{"compound": "PbTiS3", "space_group": "P4mm", "method": "r²SCAN", "mean atomic volume [Å³/atom]": 24.5}
{"compound": "LaNi4Zn2", "space_group": "I4/mmm", "method": "PBEsol", "remark": "without LO-TO splitting", "maximum zone-center phonon frequency (no LO-TO splitting) [cm-1]": 270}
{"compound": "GeO2", "space_group": "Ima2", "experiment": "GeO2 (P42/mnm): volume 9.23 Å³/atom (diffraction)", "method": "PET-OMat-S (machine-learned potential)", "mean atomic volume [Å³/atom]": 20.0}
{"compound": "TaMo2N", "space_group": "Cmmm, No. 65", "method": "AM05", "mean atomic volume [Å³/atom]": 13.5}
{"compound": "ZrGe2", "space_group": "Fddd", "system": "on the lattice of TaGe2", "method": "r²SCAN+rVV10", "DOS within ~0.2 eV of E_F [states/eV per atom]": 0.278}
{"compound": "CS2", "space_group": "Cmce, No. 64", "system": "at a pressure of 1.5 GPa", "method": "HSE06+D3", "computed bandgap [eV]": 3.72}
{"compound": "TaWCo6", "space_group": "P4/mmm, No. 123", "method": "MACE-MPA-0 (machine-learned potential)", "stiffness matrix element C44 [GPa]": 161.1, "ν_VRH": 0.270, "aggregate compressional wave velocity V_P [km s⁻¹]": 5.809, "aggregate shear-wave velocity V_S [km s⁻¹]": 3.262, "Θ_D (elastic) [K]": 472.7}
{"compound": "RuCo2NiSi8", "space_group": "P4/mmm, No. 123", "system": "biaxial ε_∥ = +3%, (001) plane", "method": "r²SCAN", "lattice strain Δd/d_0 of the (001) planes [%]": -4.394}
{"compound": "A15 Ta3Au", "space_group": "Pm-3n, No. 223", "system": "biaxial ε_∥ = -0.5%, (001) plane", "method": "MACE-MPA-0 (machine-learned potential)", "ΔE vs. the undeformed cell [meV atom⁻¹]": 0.835, "average of the two in-plane principal stresses (tension taken as positive) [GPa]": -1.550}
{"compound": "CsH2N", "space_group": "Cm, No. 8", "system": "biaxial ε_∥ = +2%, (100) plane", "method": "vdW-DF2", "remark": "without LO-TO splitting", "maximum zone-center phonon frequency (no LO-TO splitting) [cm-1]": 3297}
{"compound": "LaCO3F", "space_group": "P-62m", "system": "+3.6% shear strain between [0001] and [11-20]", "method": "HSE06", "computed lowest direct bandgap [eV]": 7.033}
{"compound": "Hf2CrN3", "space_group": "Immm, No. 71", "method": "PBEsol", "DOS within ~0.2 eV of E_F [states/eV per atom]": 0.301, "spin polarization near the Fermi level [%]": -25.10, "largest local magnetic moment (spin contribution) [μ_B]": 2.124}
{"compound": "B2 PdCu", "experiment": "band gap 0 eV (metallic, no gap)", "method": "HSE12s", "computed bandgap [eV]": 0.00}
{"compound": "Ba4Mg2PtAuSn4", "space_group": "Imm2, No. 44", "method": "r²SCAN", "DOS within ~0.4 eV of E_F [states/eV per atom]": 0.670}
{"compound": "Fe2P-type Pd2Ge", "method": "vdW-DF-cx", "DOS within ~0.2 eV of E_F [states/eV per atom]": 0.247}
{"compound": "TiIr3O8", "space_group": "R-3", "method": "PBEsol", "lowest Γ-point phonon frequency excluding acoustic modes (imaginary reported as negative) [cm-1]": 105.4, "phonon-limited in-plane resistivity ρ_ab at 300 K [μΩ·cm]": 38.91, "phonon-limited electrical resistivity ρ_c at 300 K [μΩ·cm]": 83.67, "dimensionless electron–phonon coupling λ_el-ph": 0.367, "electron mean free path λ (300 K) [nm]": 4.191}